Calculations on Sn2PbK2Se4 (C2/m, No. 12) with PBEsol yield a computed largest spacing between adjacent energy levels near the Fermi level of 0.597 eV and a computed ε(lowest unoccupied) − ε(highest occupied) of 0.597 eV.
Calculations on Mo2VReTe8 (Imm2) with HSE06 yield a computed largest spacing between adjacent energy levels near the Fermi level of 0.901 eV and a computed ε(lowest unoccupied) − ε(highest occupied) of 0.901 eV.
Calculations on P substituting for S (site 4 of 7) in Cd4Zn3S7 (Imm2) (1 in 14) with r2SCAN yield a computed largest spacing between adjacent energy levels near the Fermi level of 1.424 eV and a computed ε(lowest unoccupied) − ε(highest occupied) of 0.000 eV.
Calculations on Co2MoSi3 (R3m) with HSE06 yield a computed largest spacing between adjacent energy levels near the Fermi level of 0.693 eV and a computed ε(lowest unoccupied) − ε(highest occupied) of 0.693 eV.
With TASK, we obtain for a Sn(Ge) center in GeS2 (P42/nmc, No. 137) (1 of 8 replaced) a computed largest spacing between adjacent energy levels near the Fermi level of 2.123 eV and a computed ε(lowest unoccupied) − ε(highest occupied) of 2.123 eV. In experiments on undoped GeS2 (amorphous), the optical gap is 3.07 eV (298 K, Tauc gap).
Calculations on a Vac(O)^0 center (site 3 of 3) in VScP2O8 (C2/m, No. 12) (supercell of 36 atoms) with PBEsol (remark: doubtful) yield a computed largest spacing between adjacent energy levels near the Fermi level of 0.885 eV.
Calculations on a S(O) center (site 3 of 3) in TiZnLa2O6 (P21/c, No. 14) (1 of 24 replaced) with r2SCAN50 yield a computed largest spacing between adjacent energy levels near the Fermi level of 7.558 eV and a computed ε(lowest unoccupied) − ε(highest occupied) of 7.558 eV. When undoped TiZnLa2O6 (P21/c) is measured, the band gap is 3.9 eV (powder, diffuse reflectance).
With MS1, we obtain for a Se(O) center (3-fold site) in RhLi2K2O4 (C2/m, No. 12) (1 of 16 replaced) a computed largest spacing between adjacent energy levels near the Fermi level of 1.089 eV and a computed ε(lowest unoccupied) − ε(highest occupied) of 0.000 eV.
Calculations on ZrAgScS4 (Imma, No. 74) with HSE06 yield a computed largest spacing between adjacent energy levels near the Fermi level of 1.417 eV and a computed ε(lowest unoccupied) − ε(highest occupied) of 1.417 eV.
Calculations on Cu2ZnSnSe4 (I-42m) with AM05+U yield a computed largest spacing between adjacent energy levels near the Fermi level of 0.262 eV and a computed ε(lowest unoccupied) − ε(highest occupied) of 0.000 eV. When Cu2ZnSnSe4 (I-4) is measured, the band gap is 1.0 eV (direct).
Calculations on an Al(Ge) center (site 2 of 2) in ordered Sn0.25Ge0.75O2 (C2, No. 5) (1 of 6 replaced) with BLYP yield a computed largest spacing between adjacent energy levels near the Fermi level of 2.783 eV and a computed ε(lowest unoccupied) − ε(highest occupied) of 0.250 eV.
Calculations on a Se(Sb) center (site 2 of 2) in AlGaPSb (Pm, No. 6) (1 of 8 replaced) with LDA yield a computed largest spacing between adjacent energy levels near the Fermi level of 0.389 eV and a computed ε(lowest unoccupied) − ε(highest occupied) of 0.000 eV.
With LDA, we obtain for a V(Te)^0 center in MgTe (P42/mnm, No. 136) (supercell of 32 atoms) a computed largest spacing between adjacent energy levels near the Fermi level of 1.506 eV and a computed ε(lowest unoccupied) − ε(highest occupied) of 1.506 eV. Measurements on undoped MgTe (F-43m) find a band gap of 3.6 eV.
With r2SCAN, we obtain for TiVCl6 (C2/m) a computed largest spacing between adjacent energy levels near the Fermi level of 0.554 eV and a computed ε(lowest unoccupied) − ε(highest occupied) of 0.554 eV.
Calculations on a V(Co)^0 center in CoAuO2 (R-3m, No. 166) (supercell of 28 atoms) with r2SCAN yield a computed largest spacing between adjacent energy levels near the Fermi level of 0.326 eV and a computed ε(lowest unoccupied) − ε(highest occupied) of 0.000 eV.
Calculations on an O(N) center in WZn3N4 (I-42m, No. 121) (1 of 16 replaced) with optPBE-vdW yield a computed largest spacing between adjacent energy levels near the Fermi level of 1.974 eV and a computed ε(lowest unoccupied) − ε(highest occupied) of 0.000 eV. In the lab, undoped WZn3N4 (Pmn21) shows a band gap of 4.0 eV (powder, diffuse reflectance).